Q: What does HSE06 give for Al2S2Te (space group I41md)?
A: The calculated band gap is 3.6 eV.

Task: estimate the r2SCAN result for Al2GaB6 (space group R-3m).
Answer: volume 9 Å³/atom

Q: What does r2SCAN+SOC give for AgLaLi$_2$P$_2$ (space group P$\bar{3}$m1, #164) (-3% uniaxial strain parallel to [0001])?
A: The volume is 18 Å³/atom.

Task: estimate the r2SCAN result for CMo$_2$Si (space group Pmn2$_1$, #31).
Answer: calculated band gap 0.0 eV

Q: What does HSE06 give for AlMoNiRu (space group F$\bar{4}$3m, #216) (remark: doubtful)?
A: The formation energy is -0.3 eV/atom.

Task: estimate the HSE06 result for H$_2$HfTe (space group R$\bar{3}$m, #166).
Answer: calculated smallest direct gap 0.922 eV

Q: What does rSCAN give for GeO$_4$Zn$_2$ (space group I$\bar{4}$2m, #121) (constrained to the Zn$_2$SiO$_4$ lattice)?
A: The calculated band gap is 2.7 eV.
Experimentally, unstrained GeO4Zn2 (willemite, R-3) has a band gap of 4.6 eV.

Q: What does PBEsol+D3(BJ) give for BrCsO$_4$ (space group F$\bar{4}$3m, #216)?
A: The volume is 21 Å³/atom.
As measured, BrCsO4 (I41/amd) has a volume of 20.42 Å³/atom (diffraction).